Calculated properties

1. ScTi3Bi2P2 [P-3m1], P3m1 order with 2% unlike pairs: PET-OMAD-S (machine-learned potential) (remark: doubtful: a label or description may not fit the structure that was computed) formation energy from the elements -0.9 eV per atom
2. Rb5CuBiSb [R3m]: SevenNet-l3i5 (machine-learned potential) formation energy from the elements -0.3 eV per atom
3. BiSbTe2O7 [C2/m]: MACE-MPA-0 (machine-learned potential) formation energy from the elements -1.3 eV per atom
4. Pb2SrCaTe4 [P2/m]: DFT-LDA (remark: doubtful: it includes the strain energy of another functional's geometry) formation energy from the elements -1.0 eV per atom
5. Ca2Bi2O7 [C2/m]: WC (remark: doubtful: it includes the strain energy of another functional's geometry) formation energy from the elements -1.6 eV per atom
6. SrMg2Ti2O7 [P1]: DFT (PBEsol) (remark: doubtful: it relaxed to a cell whose proportions differ from the given one's by over 8%) formation energy from the elements -3.0 eV per atom
7. Gd3Cu8Ga4 [P63mc]: PBE+U formation energy from the elements -0.3 eV per atom
8. Pt5Cu2Al7 [Cmmm]: BLYP (remark: doubtful: it includes the strain energy of another functional's geometry) formation energy from the elements -0.7 eV per atom
9. BaVO3 [Cmmm]: r2SCAN+rVV10 formation energy from the elements -3.0 eV per atom
10. La6Co2Pt [P-31m]: SevenNet-0 (machine-learned potential) (remark: doubtful: it relaxed to a cell whose proportions differ from the given one's by over 8%) formation energy from the elements -0.3 eV per atom
11. Zr3Nb3Ir2 [Pmm2]: r2SCAN-L formation energy from the elements -0.4 eV per atom
12. La3Li3Bi4 [I-43d]: MACE-MPA-0 (machine-learned potential) formation energy from the elements -0.7 eV per atom
13. Ag8Al [C2/m]: r2SCAN meta-GGA (remark: doubtful: it includes the strain energy of another functional's geometry) formation energy from the elements 0.0 eV per atom
14. Ge2Bi2Te5 [Cm]: r2SCAN meta-GGA formation energy from the elements -0.1 eV per atom; vs lab value: Ge2Bi2Te5 (P-3m1): formation enthalpy -210 kJ/mol (powder, 298 K, EMF of concentration cells)
15. AlVO4 [I4_1/amd]: MS2 formation energy from the elements -2.6 eV per atom
16. BeZnGe2N4 [Aem2]: HSE06 hybrid DFT (remark: doubtful: two programs disagree under PBEsol) formation energy from the elements -0.4 eV per atom
17. Hg4AgCuAl2 [R-3m]: r2SCAN meta-GGA (remark: doubtful: it includes the strain energy of another functional's geometry) formation energy from the elements 0.2 eV per atom
18. Pd2B [I4/mcm]: r2SCAN meta-GGA formation energy from the elements -0.1 eV per atom
19. BeHgSn2As4 [I-4]: PET-MAD-S 1.6 (machine-learned potential) formation energy from the elements -0.1 eV per atom
20. Ag2HgSiSTe3 [Cm]: DFT-LDA formation energy from the elements -0.1 eV per atom
21. WMo3S2Se6 [P3m1]: r2SCAN meta-GGA (remark: doubtful: it includes the strain energy of another functional's geometry) formation energy from the elements -0.8 eV per atom
22. TaPb2 [Fddd]: PET-OMAD-S (machine-learned potential) formation energy from the elements 0.3 eV per atom
23. MoPt2Cd [P4/mmm]: PET-OMat-S (machine-learned potential) formation energy from the elements -0.3 eV per atom
24. Pt5Pd [P4/mmm]: PET-OMat-S (machine-learned potential) formation energy from the elements 0.0 eV per atom
25. NaLiZnS2 [I-4m2]: HSE06 hybrid DFT formation energy from the elements -1.1 eV per atom
26. PdInSn [R3m]: r2SCAN meta-GGA formation energy from the elements -0.2 eV per atom
27. MnFe2Pt9 [P4/mmm]: AM05 (remark: not the ground state; doubtful: it includes the strain energy of another functional's geometry) formation energy from the elements -0.2 eV per atom
28. FeNi6Ge [P4/mmm]: DFT-LDA (remark: doubtful: it includes the strain energy of another functional's geometry) formation energy from the elements -0.2 eV per atom
29. ZrTiVN4 [Cmc2_1]: HSE06 hybrid DFT formation energy from the elements -1.4 eV per atom
30. ordered Mg0.5Hg0.5S0.75Te0.25 [Pmmm]: DFT (PBEsol) formation energy from the elements -0.6 eV per atom
31. InGa6P3As4 [R3m]: WC (remark: doubtful: it includes the strain energy of another functional's geometry) formation energy from the elements -0.3 eV per atom
32. CoNi2Ga [P4/mmm]: HSE06 hybrid DFT (remark: doubtful: it includes the strain energy of another functional's geometry) formation energy from the elements -0.3 eV per atom